| formula | symmetry | case | method | result | observed |
|---|---|---|---|---|---|
| Bi₄Ti₃O₁₂ | C2/m | (001)-plane biaxial strain: +1.6% | PET-OMat-S (machine-learned potential) | atomic volume 13.7 A^3/atom | unstrained Bi4Ti3O12 (Fmmm): volume 12.97 Å³/atom (diffraction) |
| GaAlAs₂ | P3m1 | - | GW (G₀W₀@PBE) | theoretical band gap 1.77 eV | - |